DFT results

Crystal  Space group  System  experimental value  Functional  Calculated bandgap energy [eV]
Ga4PAs3  Amm2  -  Ga4PAs3 (alloy, F-43m): band gap = 1.72 eV (film, photoluminescence)  B3LYP  1.90
CrReS6  P4/m  under an applied pressure of 10 GPa  -  GGA-PBE  0.00
Bi2InSbTe6  -  nanosheet  -  HSE06@PBE  0.94
Ni2GeO4  Fd-3m  -  -  r²SCAN  2.16
BaSrNb2O6  P4/mmm  biaxially strained by -2.25% in the (001) plane  -  r²SCAN  0.00
LuGa3O6  Cm  biaxially strained by +1.2% in the (010) plane  -  GGA-PBE  2.16
TaNbCo4  P-3m1  -  -  WC  0.00
SnO2  P4_2/nmc  with the lattice vectors of ZrO2  unstrained SnO2 (rutile, P42/mnm): band gap = 3.8 eV (powder, UV-vis-NIR diffuse reflectance)  HSE  2.43
NaCa2Ta3O10  P4/mmm  -  -  r²SCAN  2.75
diamond-cubic Ge  Fd-3m  -  -  LDA+SOC  0.00
rh-In2O3  -  -  band gap = 3.0 eV (corundum type, approximate)  HSE06@PBE  2.64
ScNbO4  P-4m2  under an applied pressure of 20 GPa  ScNbO4 (monoclinic wolframite-type, P2/c) at ambient pressure: band gap = 4.8 eV (powder, UV-vis diffuse reflectance)  LAK  2.28
zinc-blende ZnS  -  -  band gap = 3.68 eV (zincblende, 300 K)  WC  2.34
Sr2PbTiO6  I4/m  -  -  rSCAN  2.12
SnSi3O8  Cmmm  -  -  HSE06@PBE  5.39
WSSe  -  sheet, +1.6% biaxial strain in its plane  -  PBE0@PBE  2.75